orthorhombic BeGeN$_2$ (Pmc2$_1$) / r2SCAN+rVV10 / shear modulus G: 159 GPa / elastic modulus: 383 GPa
1T-GeS2 (P-3m1) / HSE06+D3 / calculated energy gap: 1.5 eV [observed: GeS2 (phase not stated): band gap = 3.4 eV]
MgCN2 (R-3m) / DFT-r2SCAN / V/N: 11 Å^3/atom
rhombohedral Cs$_7$Tl$_6$In$_5$ (R3c) / r2SCAN+rVV10 / V/N: 48 Å^3/atom
trigonal molybdenum sulfide selenide (MoSeS) (P-3m1) / r2SCAN+rVV10 / V/N: 19 Å^3/atom
NiAs-type niobium monosulfide (P6$_3$/mmc) / DFT-r2SCAN / ρ$_{calc}$: 6.65 g cm⁻³ / atomization energy per atom: 5.77 eV atom⁻¹ / DOS at the Fermi level: 0.679 per eV per atom
orthorhombic CaYMgSi$_2$ (Pnma) / DFT-r2SCAN / ρ$_{calc}$: 3.09 g cm⁻³ / ΔE vs. competing phases: 61 meV atom⁻¹ / atomization energy per atom: 4.06 eV atom⁻¹ / DOS at the Fermi level: 0.36 per eV per atom
monoclinic TeSe$_4$ (Cc) / r2SCAN+D4 / enthalpy of formation: 0.1 eV atom⁻¹
Ba2SrOs3Ir3B6 (Cmme) / r2SCAN, with independent particles / k$_{film}$(248 nm): 1.53 / real part of the film's complex refractive index at 248 nm: 2.61
Sb2Se2S (Pnma), (100) surface / r2SCAN+rVV10 / surface formation energy: 0.2 J m-2
tetragonal Cu$_3$GeS$_4$(001) surface (I-42m) / r2SCAN+rVV10 / surface formation energy: 0.8 J m-2
ThFe2Si2 (I4/mmm) / DFT-PBEsol / bulk modulus B: 168 GPa
orthorhombic MgB$_2$C$_2$(001) surface (Cmce) / DFT-r2SCAN (remark: may be polar) / surface formation energy: 1.6 J m-2
Ba2Pb(TeO3)3 (P3) / r2SCAN+rVV10 / ρ$_{calc}$: 6.13 g cm⁻³ / ΔE vs. competing phases: 93 meV atom⁻¹ / atomization energy per atom: 4.46 eV atom⁻¹
Si13F42 (Pm) / DFT-r2SCAN / calculated Kane energy at the minimum direct band gap: 2.68 eV
orthorhombic palladium ditelluride (PdTe$_2$) (Pnma) / DFT-PBEsol / magnetic moment per atom: 0.0 μ_B/atom
orthorhombic ZnGaAsS (Pmm2) / r2SCAN+rVV10 / enthalpy of formation: -0.7 eV atom⁻¹
tetragonal CuBe$_4$O$_5$ (P-4m2) / HSE06, on the structure from r2SCAN+U, of the electrons alone, at long wavelengths / birefringence Δn: 0.003 / refractive index n: 1.857
orthorhombic Sr$_{14}$Ge$_{11}$N$_6$(010) surface (Pmmn) / r2SCAN+rVV10 / surface formation energy: 1.0 J m-2
orthorhombic Nb$_2$VO$_4$ (Pnnm), double counting: following, bands: r2scan, kelvin: 600, wavelength: 633 / r2SCAN+DMFT at 600 K with no U on the anions, paramagnetic, at long wavelengths / DMFT refractive index n in the long-wavelength limit: 3.03
tetragonal cadmium silicon arsenide (CdSiAs$_2$) (P-4m2) / r2SCAN+rVV10 / enthalpy of formation: -0.1 eV atom⁻¹ [observed: CdSiAs2 (I-42d): formation enthalpy = -0.193 eV/atom]
monoclinic potassium dithioferrate (KFeS$_2$) (C2/m) / DFT-r2SCAN / V/N: 26 Å^3/atom [observed: KFeS2 (C2/c): volume = 24.80 Å³/atom (diffraction)]
orthorhombic SrMg$_2$N$_2$(001) surface (Pnma) / DFT-r2SCAN / surface formation energy: 0.9 J m-2
KUS3 (Cmcm) / DFT-HSE06 / calculated energy gap: 2.0 eV